Relaxed structures from a DFT study of interstitial As in CaF2 (Fm-3m)

They can include metastable forms and reference structures, such as a clean host or a free molecule. Learned potentials proposed many of the starting structures, and made any amorphous part.

A periodic cell (AsCa39F78, charge -2, atomic moments summing to 0.6 μB), relaxed in r2SCAN with forces of up to 0.14 eV/Å left:
118
Lattice="-8.1575 5.4383 8.1575 -8.1575 -8.1575 5.4383 8.1575 5.4383 8.1575" pbc="T T T"
F -1.325 -1.391 1.368
Ca -2.728 0.012 2.711
F -4.098 1.357 4.047
F -4.117 -4.075 4.092
F -4.162 -1.355 4.06
F -1.505 -1.292 4.085
F 1.307 1.285 4.065
F -1.389 1.365 4.067
Ca -2.748 -2.668 5.447
Ca -0.028 -0.08 5.434
Ca -5.504 -0.02 5.392
Ca 2.722 2.66 5.41
Ca -5.438 -5.433 5.452
Ca -2.785 2.665 5.512
F -6.936 1.235 6.61
F -4.256 1.288 6.731
F -1.337 1.305 6.716
F -1.364 4.035 6.742
F -6.812 -6.779 6.815
F -6.836 -4.094 6.791
F -4.105 -4.045 6.79
F -6.819 -1.42 6.755
F -4.112 -1.342 6.795
F 1.373 1.287 6.776
F 1.39 3.916 6.756
F 4.086 4.027 6.785
F -4.088 4.148 6.822
F -1.414 -1.34 6.853
F -6.774 4.023 6.881
Ca -8.21 -5.471 8.136
Ca -5.455 -2.734 8.117
Ca -8.194 -0.017 8.113
Ca 0.045 2.66 8.058
Ca -2.728 0.084 8.154
Ca -8.159 5.416 8.196
Ca 2.736 5.381 8.201
Ca -5.264 2.785 8.313
F -3.002 2.36 8.496
F -6.845 1.427 9.136
F -6.9 -1.517 9.41
F -1.092 4.227 9.357
F -6.819 -4.161 9.492
F -9.561 -4.14 9.5
F -4.098 -4.002 9.506
F -9.55 -1.395 9.505
F -4.141 -1.287 9.475
F -1.074 1.197 9.472
F -9.575 1.332 9.457
F 1.442 1.341 9.534
F 1.434 4.03 9.521
F 4.122 4.058 9.524
F -1.412 -1.371 9.558
F -6.745 4.154 9.587
F -3.855 4.36 9.766
Ca -2.221 2.773 10.587
Ca -8.236 -2.802 10.843
Ca -8.091 2.567 10.777
Ca -2.729 -2.727 10.877
Ca 0.051 -0.073 10.93
Ca -10.82 0.019 10.922
Ca 2.725 2.698 10.881
Ca -5.415 5.476 10.927
Ca 0.027 5.512 10.87
Ca -5.703 -0.406 10.967
F -7.716 0.421 11.312
As -4.6 1.986 11.317
F -4.076 -1.493 12.218
F -9.557 -1.4 12.239
F -1.297 1.359 12.2
F -1.432 4.149 12.196
F 1.274 4.055 12.203
F -1.345 6.816 12.233
F 1.37 6.832 12.172
F -4.005 6.961 12.18
F -6.915 -1.772 12.319
F -1.377 -1.355 12.258
F -12.245 -1.336 12.271
F 1.36 1.345 12.252
F -9.635 1.458 12.317
F -7.171 3.662 12.495
F -4.78 4.738 12.91
F -5.728 0.387 13.191
Ca -8.061 -0.012 13.522
Ca -2.873 0.068 13.489
Ca -10.842 -2.7 13.593
Ca -0.039 2.704 13.598
Ca -2.786 5.462 13.618
Ca 0.007 8.153 13.615
Ca -5.516 2.775 13.829
F -4.073 -1.369 14.942
F -1.395 -1.363 14.919
F -12.242 -1.268 14.943
F -9.503 -1.294 14.947
F -1.395 1.341 14.923
F -1.38 4.061 14.915
F -1.426 6.807 14.938
F -6.796 -1.4 14.976
F -9.542 1.413 14.969
F -4.044 1.384 15.016
F -4.095 6.799 14.99
F -1.353 9.531 14.962
F -6.926 1.416 15.107
F -6.86 4.121 15.123
F -4.028 4.052 15.164
Ca -5.454 0.016 16.256
Ca -10.849 0.054 16.276
Ca -2.718 8.152 16.318
Ca -8.22 2.745 16.375
Ca -2.717 2.689 16.365
Ca -5.416 5.429 16.365
F -4.105 1.335 17.712
F -9.535 1.359 17.704
F -6.812 1.37 17.74
F -4.053 6.795 17.703
F -6.797 4.054 17.75
F -4.076 4.066 17.776
Ca -5.436 2.696 19.075
F -6.791 4.034 20.447

A periodic cell (AsCa20F40, atomic moments summing to 0.5 μB), relaxed in r2SCAN with forces of up to 0.25 eV/Å left:
61
Lattice="-2.7192 5.4383 8.1575 8.1575 5.4383 2.7192 -8.1575 5.4383 -2.7192" pbc="T T T"
F -6.802 6.848 -1.315
F -4.046 6.846 -1.32
Ca -2.683 8.279 -0.08
Ca -2.706 2.755 0.035
Ca -5.409 5.505 -0.039
Ca 0.034 0.082 0.052
F -3.64 4.571 1.034
F -1.167 7.031 1.202
F 1.442 6.828 1.322
F -4.064 9.597 1.329
F 1.406 9.584 1.304
F 1.405 4.082 1.364
F -1.191 4.22 1.437
F -6.752 6.757 1.369
F -3.947 7.015 1.385
F -1.34 9.62 1.401
Ca 2.75 5.403 2.646
Ca -2.357 5.878 2.652
Ca -5.385 8.137 2.74
Ca 0.088 8.279 2.657
Ca -2.722 10.916 2.713
Ca 0.003 2.753 2.756
F 1.171 6.537 3.892
F 3.985 6.815 4.009
F 1.509 9.414 3.963
F -4.161 12.046 4.046
F 1.369 4.005 4.112
F -1.432 4.152 4.1
F 6.78 6.885 4.115
F -6.767 9.407 4.059
F -9.522 9.464 4.1
F -4.043 9.504 4.093
F -1.306 9.597 4.064
F -1.362 12.288 4.089
F -3.953 6.921 4.176
F -1.228 7.002 4.166
Ca 2.31 7.564 5.437
Ca 0.052 10.855 5.408
Ca -0.087 5.307 5.477
Ca -2.671 8.253 5.495
Ca -5.424 10.809 5.513
Ca -2.723 13.549 5.473
As 3.91 9.534 5.705
F 1.09 9.202 6.538
F -1.384 6.799 6.805
F -6.823 9.494 6.76
F -1.388 9.564 6.835
F 1.421 12.119 6.814
F -4.057 12.24 6.78
F -1.303 12.233 6.76
F -4.041 6.893 6.867
F -4.076 9.547 6.867
F 1.165 6.501 6.979
F 3.349 8.882 7.542
Ca -2.65 10.917 8.138
Ca 0.04 13.575 8.137
Ca -0.02 8.147 8.185
Ca 2.825 10.992 8.241
F 1.39 9.575 9.419
F 1.418 12.267 9.52
F 4.189 9.646 9.645

A periodic cell (AsCa39F78, atomic moments summing to 0.5 μB), relaxed in r2SCAN:
118
Lattice="-8.1575 5.4383 8.1575 -8.1575 -8.1575 5.4383 8.1575 5.4383 8.1575" pbc="T T T"
F -1.339 -1.375 1.348
Ca -2.703 -0.024 2.721
F -4.071 1.353 4.032
F -4.121 -4.087 4.079
F -4.056 -1.364 4.068
F -1.325 -1.384 4.06
F -1.358 1.324 4.092
F 1.364 1.286 4.078
Ca -5.46 -5.453 5.43
Ca -2.729 -2.719 5.422
Ca -5.435 -0.002 5.405
Ca 0.005 -0.035 5.431
Ca -2.761 2.675 5.441
Ca 2.723 2.68 5.431
F -4.121 1.321 6.727
F -6.823 1.371 6.745
F -6.801 -6.842 6.802
F -6.81 -4.114 6.787
F -4.087 -4.078 6.769
F -6.779 -1.351 6.759
F -4.077 -1.374 6.768
F -1.362 -1.363 6.789
F -1.36 1.328 6.799
F 1.364 1.316 6.787
F -1.427 4.012 6.794
F 1.358 3.991 6.766
F 4.079 3.994 6.799
F -6.813 4.094 6.785
F -4.11 4.085 6.813
Ca -5.455 -2.782 8.089
Ca -8.193 -0.014 8.095
Ca -2.724 -0.015 8.128
Ca -5.465 2.725 8.107
Ca 0.047 2.694 8.124
Ca -8.157 -5.487 8.158
Ca 2.726 5.368 8.195
Ca 8.148 5.43 8.152
F -3.657 1.804 9.155
F -7.046 -1.631 9.353
F -4.223 -1.375 9.436
F -6.76 1.204 9.399
F -1.162 4.28 9.375
F -9.565 -4.151 9.493
F -6.818 -4.181 9.519
F -4.104 -4.073 9.504
F -9.577 -1.365 9.543
F -1.415 -1.319 9.519
F -9.503 1.338 9.495
F 1.405 1.357 9.52
F -6.77 4.028 9.507
F 1.403 4.067 9.534
F 4.108 4.059 9.529
F -1.221 1.448 9.563
F -3.995 4.239 9.559
Ca -8.149 2.666 10.843
Ca -2.342 3.125 10.808
Ca -8.304 -2.878 10.875
Ca -2.755 -2.721 10.857
Ca -5.923 -0.569 10.876
Ca -10.905 0.01 10.871
Ca -0.026 0.027 10.898
Ca 2.73 2.705 10.882
Ca -5.413 5.42 10.893
Ca 0.107 5.556 10.868
As -4.22 1.326 11.108
F -7.056 1.127 12.055
F -4.202 -1.581 12.158
F -12.282 -1.352 12.225
F -9.591 -1.365 12.21
F -1.417 -1.325 12.248
F -9.614 1.362 12.238
F 1.338 1.368 12.243
F -6.758 3.984 12.245
F 1.405 4.092 12.209
F -4.061 6.822 12.233
F -1.342 6.867 12.223
F 1.397 6.855 12.235
F -1.371 1.468 12.284
F -3.969 4.169 12.303
F -1.19 4.258 12.297
F -7.051 -1.647 12.394
F -4.791 0.693 12.954
Ca -10.9 -2.663 13.562
Ca -8.215 0.002 13.617
Ca 0.025 2.729 13.62
Ca -2.697 5.498 13.627
Ca -0.001 8.196 13.574
Ca -2.71 -0.018 13.658
Ca -5.41 2.774 13.677
F -4.056 -1.383 14.945
F -12.25 -1.305 14.949
F -6.814 1.4 14.925
F -1.351 6.832 14.947
F -1.365 9.544 14.937
F -1.354 -1.384 14.96
F -9.535 -1.31 14.973
F -6.754 -1.309 14.963
F -1.33 1.347 14.972
F -9.532 1.385 14.961
F -6.797 4.084 14.975
F -4.067 4.11 14.992
F -1.371 4.069 14.953
F -4.073 6.783 14.968
F -4.004 1.431 15.093
Ca -10.89 0.025 16.31
Ca -5.406 0.042 16.29
Ca -8.175 2.739 16.314
Ca -5.438 5.443 16.334
Ca -2.709 8.16 16.312
Ca -2.709 2.737 16.354
F -6.805 1.388 17.645
F -9.532 1.4 17.663
F -4.095 1.365 17.736
F -6.844 4.096 17.687
F -4.117 4.081 17.684
F -4.06 6.804 17.671
Ca -5.464 2.734 19.029
F -6.839 4.083 20.397

A periodic cell (AsCa20F40, atomic moments summing to 0.6 μB), relaxed in r2SCAN with forces of up to 0.18 eV/Å left:
61
Lattice="-2.7192 5.4383 8.1575 8.1575 5.4383 2.7192 -8.1575 5.4383 -2.7192" pbc="T T T"
F -6.834 6.965 -1.46
As -4.124 6.919 -1.307
Ca -2.824 2.839 -0.01
Ca -5.627 5.213 0.182
Ca -2.488 8.372 0.294
F -1.347 4.184 1.306
F 1.407 4.209 1.251
F -6.752 6.826 1.333
F 1.336 6.825 1.266
F -4.005 9.726 1.294
F 1.268 9.699 1.275
F 4.074 3.657 1.388
F -1.229 6.895 1.402
F -4.007 4.316 1.495
F -1.221 9.71 1.456
F -3.835 7.085 1.665
F 2.948 8.403 2.517
Ca 0.055 2.842 2.652
Ca 2.74 5.59 2.696
Ca -5.421 8.225 2.674
Ca 0.133 8.208 2.736
Ca -2.597 11.024 2.694
Ca -2.636 5.559 2.77
F -3.98 9.567 3.912
F 1.417 4.127 4.031
F 1.374 6.792 4.024
F 6.81 6.96 4.04
F -3.939 12.371 4.026
F -1.298 4.176 4.057
F -1.305 6.917 4.071
F 4.172 6.865 4.133
F -9.472 9.639 4.072
F -6.736 9.582 4.083
F -1.336 9.636 4.067
F -1.282 12.386 4.066
F -4.074 6.848 4.158
F 1.234 9.53 4.276
Ca -5.226 10.947 5.116
Ca 0.045 5.49 5.404
Ca -2.743 8.246 5.353
Ca 2.8 8.228 5.355
Ca -0.023 11.057 5.461
Ca -2.66 13.732 5.455
F 1.422 6.901 6.549
F -1.377 6.903 6.677
F -4.163 9.604 6.677
F -1.482 9.703 6.671
F -6.74 10.247 6.711
F -4.083 6.944 6.798
F 4.123 9.578 6.827
F 1.348 9.676 6.832
F -4.024 12.361 6.768
F -1.335 12.384 6.806
F 1.377 12.365 6.786
Ca -0.168 8.366 7.846
Ca -2.705 5.62 8.105
Ca 2.792 10.925 8.113
Ca -2.766 10.979 8.111
Ca 0.006 13.694 8.269
F 1.446 12.08 9.429
F 4.089 9.648 9.577

A periodic cell (AsCa39F78, atomic moments summing to 0.6 μB), relaxed in r2SCAN with forces of up to 0.11 eV/Å left:
118
Lattice="-8.1575 5.4383 8.1575 -8.1575 -8.1575 5.4383 8.1575 5.4383 8.1575" pbc="T T T"
F -1.392 -1.33 1.348
Ca -2.725 -0.015 2.739
F 1.354 1.377 3.98
F -4.128 -4.078 4.056
F -4.095 -1.383 4.073
F -1.396 -1.387 4.082
F -4.086 1.329 4.108
F -1.35 1.338 4.058
Ca -5.469 -5.403 5.386
Ca -2.741 -2.756 5.43
Ca -5.437 -0.036 5.436
Ca 0.011 -0.041 5.409
Ca -2.724 2.684 5.43
Ca 2.704 2.675 5.431
F -6.93 -6.719 6.656
F -1.343 1.321 6.748
F -4.08 4.048 6.733
F -6.824 -4.078 6.779
F -4.114 -4.11 6.79
F -6.759 -1.383 6.806
F -4.072 -1.398 6.775
F -1.35 -1.397 6.785
F -6.765 1.325 6.789
F -4.063 1.321 6.817
F 1.388 1.289 6.756
F -1.357 4.039 6.775
F 1.382 4.033 6.765
F -6.808 4.069 6.798
F 4.053 4.092 6.787
Ca -8.221 -5.416 8.117
Ca -2.731 -0.07 8.126
Ca -5.442 2.673 8.123
Ca 0.068 2.696 8.083
Ca -5.446 -2.755 8.153
Ca -8.072 -0.012 8.236
F -4.074 4.04 9.305
F -1.268 1.282 9.377
F -6.882 4.063 9.411
F -1.277 4.084 9.42
F -4.085 -4.258 9.494
F -9.515 -4.107 9.518
F -6.806 -4.1 9.497
F -6.766 -1.377 9.549
F -4.092 -1.442 9.477
F -1.391 -1.39 9.517
F -9.531 1.347 9.538
F -6.757 1.361 9.545
F 1.375 1.356 9.506
F 1.37 4.061 9.491
F 4.061 4.088 9.516
F -9.488 -1.35 9.565
F -4.037 1.266 9.558
Ca -2.529 2.658 10.572
Ca -5.668 5.52 10.585
Ca -2.731 -2.775 10.834
Ca -8.228 2.723 10.842
Ca -8.164 -2.766 10.863
Ca -10.892 -0.006 10.895
Ca -0.012 -0.034 10.862
Ca 2.704 2.73 10.852
Ca 0.004 5.415 10.888
Ca -5.475 -0.017 11.004
F -3.979 -1.419 12.113
F -1.455 1.329 12.148
F -6.882 4.092 12.148
F -6.887 -1.454 12.195
F -9.545 -1.396 12.234
F -1.384 -1.346 12.215
F -7.007 1.388 12.184
F 1.305 1.355 12.209
F -4.084 2.045 12.17
F -1.334 4.054 12.231
F 1.351 4.059 12.237
F 1.354 6.776 12.246
F -12.259 -1.364 12.29
F -9.588 1.326 12.253
As -4.149 4.114 12.322
F -4.12 6.372 12.294
F -1.372 6.793 12.308
F -5.264 0.152 13.41
Ca -10.885 -2.734 13.539
Ca -0.092 -2.702 13.518
Ca -5.427 -2.629 13.582
Ca -8.173 -0.082 13.593
Ca -2.868 0.024 13.621
Ca -0.023 2.692 13.585
Ca 0.041 8.169 13.596
Ca -5.717 2.365 13.8
Ca -2.487 5.548 13.923
F -1.42 -1.34 14.927
F -9.591 1.317 14.949
F -1.407 1.37 14.92
F -1.383 9.515 14.918
F -9.56 -1.411 14.974
F -6.85 -1.439 14.99
F -4.046 -1.414 15.039
F -12.3 -1.347 14.958
F -6.789 3.995 14.976
F -1.207 4.074 15.031
F -4.033 6.893 14.956
F -7.02 1.224 15.141
F -4.073 1.499 15.113
F -1.224 6.897 15.104
F -3.835 4.293 15.308
Ca -10.871 -0.059 16.29
Ca -5.437 -0.05 16.299
Ca -2.742 8.209 16.349
Ca -8.22 2.704 16.365
Ca -2.687 2.736 16.409
Ca -5.429 5.422 16.353
F -9.526 1.308 17.658
F -4.078 1.318 17.696
F -6.786 1.356 17.707
F -6.823 4.066 17.665
F -4.074 6.799 17.674
F -4.099 4.055 17.815
Ca -5.442 2.692 19.042
F -6.81 4.066 20.352

A periodic cell (AsCa20F40, charge -3), relaxed in HSE06:
61
Lattice="-2.7192 5.4383 8.1575 8.1575 5.4383 2.7192 -8.1575 5.4383 -2.7192" pbc="T T T"
F -6.952 6.868 -1.392
As -3.53 6.39 -0.828
Ca -2.743 2.891 -0.255
Ca -5.841 5.413 0.047
Ca -2.607 8.702 0.022
F -0.507 7.81 0.082
F 1.774 6.76 1.036
F 1.276 4.062 1.186
F 1.376 9.554 1.177
F -7.002 6.989 1.284
F -4.216 9.649 1.259
F -1.802 4.011 1.371
F -1.257 9.932 1.41
F 4.433 6.48 1.732
F -5.001 5.643 2.14
F -0.51 5.963 2.071
F -2.614 7.794 2.102
Ca -5.325 8.006 2.529
Ca -0.222 8.127 2.454
Ca -0.148 2.917 2.567
Ca -2.737 5.635 2.623
Ca 2.653 5.528 2.657
Ca -2.759 11.009 2.728
F 3.382 8.906 3.156
F -6.899 9.509 3.634
F 1.279 4.181 3.841
F 1.288 6.938 3.857
F 6.683 6.954 3.922
F -4.111 9.427 3.859
F -9.547 9.674 3.93
F -1.397 12.434 3.919
F -1.447 4.227 4.046
F 0.947 9.527 3.986
F -1.527 9.733 4.1
F -4.08 6.833 4.168
F -1.37 6.981 4.21
F 3.885 6.767 4.449
F -3.887 12.069 4.473
Ca -5.498 10.669 5.054
Ca 0.012 5.57 5.213
Ca 2.571 8.386 5.186
Ca -2.689 8.289 5.389
Ca -0.086 10.958 5.376
Ca -2.752 13.753 5.351
F -6.223 8.695 5.872
F -1.471 12.311 6.55
F 1.453 6.836 6.55
F 4.082 9.4 6.61
F -3.919 6.971 6.734
F 1.348 9.571 6.719
F -3.872 9.703 6.677
F 1.25 12.251 6.745
F -1.233 6.87 6.808
F -1.267 9.592 6.763
Ca -0.096 13.726 7.887
Ca 2.654 10.988 8.047
Ca -2.701 5.604 8.052
Ca -2.721 11.031 8.108
Ca 0.114 8.105 8.192
F 4.084 9.765 9.314
F 1.293 9.59 9.369

A periodic cell (AsCa20F40, charge -3), relaxed in DD-RSH-CAM with forces of up to 0.11 eV/Å left:
61
Lattice="-2.7192 5.4383 8.1575 8.1575 5.4383 2.7192 -8.1575 5.4383 -2.7192" pbc="T T T"
F -6.987 6.913 -1.397
As -3.703 6.398 -0.924
Ca -2.838 2.789 -0.157
Ca -2.645 8.636 0.017
Ca -5.903 5.385 0.064
F 1.571 6.897 1.149
F 1.197 4.164 1.237
F 1.302 9.557 1.191
F -4.143 9.858 1.222
F -6.962 6.939 1.31
F -1.262 9.703 1.432
F -1.839 3.917 1.454
F 4.227 6.578 1.495
F -0.822 6.224 1.781
F -3.093 7.704 2.048
F -5.01 5.407 2.174
Ca -5.299 8.043 2.528
Ca -0.035 8.113 2.537
Ca -0.15 2.863 2.612
Ca 2.626 5.488 2.573
Ca -2.769 5.609 2.68
Ca -2.719 11.001 2.736
F 3.221 8.831 3.008
F -6.847 9.518 3.673
F -4.073 9.435 3.829
F 1.326 4.129 3.86
F 1.343 6.833 3.87
F 6.744 6.804 4.015
F -9.485 9.65 3.993
F -1.358 12.423 4.007
F -1.395 4.246 4.074
F -1.323 6.993 4.148
F 0.958 9.47 4.053
F -1.502 9.736 4.132
F -4.044 6.779 4.258
F 4.149 7.003 4.38
F -3.855 12.103 4.416
Ca -5.418 10.683 5.055
Ca 2.65 8.418 5.206
Ca 0.03 5.553 5.284
Ca -2.693 8.281 5.399
Ca -0.039 10.946 5.405
Ca -2.719 13.725 5.483
F -6.079 8.738 5.909
F 1.491 6.854 6.494
F -3.788 9.859 6.551
F -1.263 12.307 6.634
F 1.352 9.556 6.728
F 1.346 12.27 6.726
F -1.246 6.849 6.773
F 4.099 9.388 6.751
F -1.233 9.572 6.798
F -3.901 7.112 6.894
F -3.334 13.183 7.659
Ca 2.645 10.927 8.004
Ca -2.678 11.066 8.027
Ca 0.037 13.723 7.996
Ca -2.704 5.593 8.08
Ca 0.093 8.101 8.165
F 1.264 9.608 9.37
F 4.039 9.917 9.406

A periodic cell (AsCa20F40, charge -3), relaxed in r2SCAN:
61
Lattice="-2.7192 5.4383 8.1575 8.1575 5.4383 2.7192 -8.1575 5.4383 -2.7192" pbc="T T T"
F -6.944 6.902 -1.399
As -3.56 6.379 -0.816
Ca -2.788 2.826 -0.242
Ca -5.873 5.416 0.043
F -0.543 7.795 -0.043
Ca -2.62 8.688 0.023
F 1.303 4.093 1.209
F 1.589 6.856 1.151
F 1.342 9.562 1.178
F -6.999 6.982 1.281
F -4.198 9.713 1.268
F -1.849 3.974 1.386
F 4.173 6.627 1.436
F -1.251 9.893 1.413
F -0.549 5.911 2.101
F -2.646 7.784 2.104
F -5.027 5.526 2.165
Ca -5.33 8.04 2.529
Ca -0.186 8.092 2.456
Ca -0.154 2.923 2.592
Ca 2.629 5.537 2.634
Ca -2.744 5.612 2.67
Ca -2.739 11.015 2.715
F 3.295 8.873 3.022
F -6.874 9.527 3.656
F 1.305 4.155 3.867
F 1.326 6.902 3.921
F 6.728 6.923 3.931
F -4.079 9.465 3.85
F 0.949 9.479 4
F -9.496 9.636 3.981
F -1.396 12.413 3.97
F -1.447 4.199 4.086
F -4.074 6.856 4.143
F -1.516 9.717 4.102
F -1.37 6.972 4.206
F 4.038 6.857 4.256
F -3.95 12.177 4.325
Ca -5.473 10.716 5.052
Ca 0.003 5.553 5.247
Ca 2.634 8.396 5.186
Ca -2.709 8.284 5.398
Ca -0.061 10.941 5.381
Ca -2.738 13.722 5.449
F -6.049 8.718 5.818
F 1.438 6.864 6.57
F -1.407 12.272 6.622
F -3.995 6.936 6.74
F 4.104 9.435 6.68
F 1.354 9.561 6.725
F -3.86 9.737 6.679
F 1.29 12.272 6.7
F -1.269 6.87 6.798
F -1.263 9.568 6.784
Ca 2.671 10.978 8.003
Ca 0.009 13.685 8.007
Ca -2.683 5.58 8.055
Ca -2.726 11.018 8.132
Ca 0.116 8.116 8.188
F 4.087 9.787 9.335
F 1.325 9.619 9.398
